DFT results

Formula	Space group	Case	Functional	Remark	Result	experiment
rock-salt CdS	#225	-	GGA-PBEsol	-	volume 20 Å³ per atom	CdS (F-43m): volume = 24.81 Å³/atom (diffraction)
N3 Nb3 Sb1 Ta1	#8	-	GGA-PBEsol	-	formation energy -0.7 eV per atom	-
Al3 As4 Ga1 In2 P2	#8	at 2 GPa	HSE06	-	longest distance from P to its first shell of neighbours 2.536 Å; change in volume -2.583 %	-
CrB-type YGe	-	shear strain of +3.6% between the [010] and [100] directions	LDA	without LO-TO splitting	highest zone-center phonon 216 cm⁻¹	-
Co2 Fe1 Si1	#225	-	MACE-MPA-0 (machine-learned potential)	without LO-TO splitting	highest zone-center phonon 290 cm⁻¹	-
Na1 O6 Rb1	#12	-	GGA-PBEsol	without LO-TO splitting	highest zone-center phonon 1335 cm⁻¹	-
Li1 Mo1 Na1 Se4	#82	-	r²SCAN+D3(BJ)	doubtful: it relaxed to a cell whose proportions differ from the given one's by over 8%	volume 30 Å³ per atom	-
Mo2 S4 Te2 W1	#8	under uniaxial strain of +2% in the [010] direction	r²SCAN+D3(BJ)	-	energy relative to the unstrained cell 4.344 meV/atom; uniaxial stress, positive in tension 3.325 GPa	-
Sr3Sc2O5S	P4/mmm	-	GGA-PBEsol	without LO-TO splitting	highest zone-center phonon 733 cm⁻¹	-
Hf2 Ir1	#140	-	r²SCAN	-	density of states within about 0.2 eV of the Fermi level 0.818 states/eV per atom	-
Br3 Mg1 P1 Zn2	#6	-	HSE06	-	formation energy -1.0 eV per atom	-
cinnabar-type HgO	-	-	rev-vdW-DF2	doubtful	mean lattice thermal conductivity at 300 K 1.422 W/(m K); lattice thermal conductivity along the c axis at 300 K 1.844 W/(m K); mean lattice thermal conductivity at 300 K with a single isotope of each element 1.426 W/(m K)	-